Simulation summary

formula	space group	method	atomic volume [Å3/atom]	observed
rhombohedral Mg₃WO₆	R3̄, No. 148	r²SCAN	10.9	-
cubic Ni₂BeSi	Fm3̄m, No. 225	GGA-PBE	10.1	-
cubic Ti₃PbH	Pm3̄m, No. 221	GGA-PBEsol	14.4	-
Sr2CrRuO6	C2/m	r²SCAN	11.7	-
V2Co10PdPt3	Pmm2	r²SCAN	12.2	-
hexagonal RbTaS₃	P6₃mc, No. 186	HSEsol	25.9	-
NaHgF4	I-4m2	r²SCAN	15.3	-
cubic double perovskite Rb₂NaBiF₆	-	r²SCAN	18.1	volume 18.24 Å³/atom (diffraction)
cubic CsAgCl₃	Pm3̄m, No. 221	r2SCAN+rVV10	26.6	CsAgCl3 (I4/mmm): volume 28.23 Å³/atom (diffraction)
cubic Ag₃Sb	Pm3̄m, No. 221	r²SCAN	19.3	Ag3Sb (Pmm2): volume 18.69 Å³/atom (diffraction)
MnP-type tungsten phosphide	Pnma, No. 62	GGA-PBE	14.7	volume 14.39 Å³/atom (diffraction)
LuCdAl	P-6m2	r²SCAN	21.6	-
MgCu2-type NpNi₂	-	r²SCAN	14.9	volume 14.90 Å³/atom (diffraction)
In4PbBi4	P3m1	r²SCAN	39.0	-
orthorhombic CrNbS₂Cl₄	Fdd2, No. 43	GGA-PBE	24.6	-
NiRh3Al3	R-3	r²SCAN	12.9	-
rhombohedral MnFeCrTcO₆	R3, No. 146	r2SCAN+U	10.5	-
rhombohedral Rb₄Ti₃Si₄O₁₆	R3m, No. 160	r²SCAN	16.4	-
tetragonal potassium tetrafluoroiodate	P4/mbm, No. 127	PBE0	20.1	-
YAlO3	I4/mcm	r²SCAN	10.0	YAlO3 (P63/mmc): volume 12.34 Å³/atom (diffraction)
monoclinic NiRuO₃(OH)	Cc, No. 9	r²SCAN	9.0	-
cubic beryllium chloride	I2₁3, No. 199	r2SCAN0	78.7	BeCl2 (Ibam): volume 22.58 Å³/atom (diffraction)
cubic cerium monotelluride	Pm3̄m, No. 221	GGA-PBE	29.2	CeTe (Fm-3m): volume 31.95 Å³/atom (diffraction)
orthorhombic WMoRu₂	Pmm2, No. 25	r²SCAN	14.6	-
triclinic Cs₃V₂O₅F₄	P1, No. 1	r²SCAN	20.9	-
monoclinic Sm(OH)₂Br	P2₁/m, No. 11	vdW-DF-cx	12.8	-
tetragonal La₂InGe₂	P4/mbm, No. 127	r²SCAN	26.6	-
tetragonal RaAl₂O₄	I4̄, No. 82	r²SCAN	16.7	-
monoclinic Y₄MgSe₃S₄	Cm, No. 8	r²SCAN	26.1	-
orthorhombic CuMnSe₂	Pna2₁, No. 33	r2SCAN+rVV10	21.9	-
orthorhombic KMnOF₃	Pmmm, No. 47	r2SCAN+U	13.7	-
orthorhombic Na₂NiS₂	Ibam, No. 72	r²SCAN	19.8	-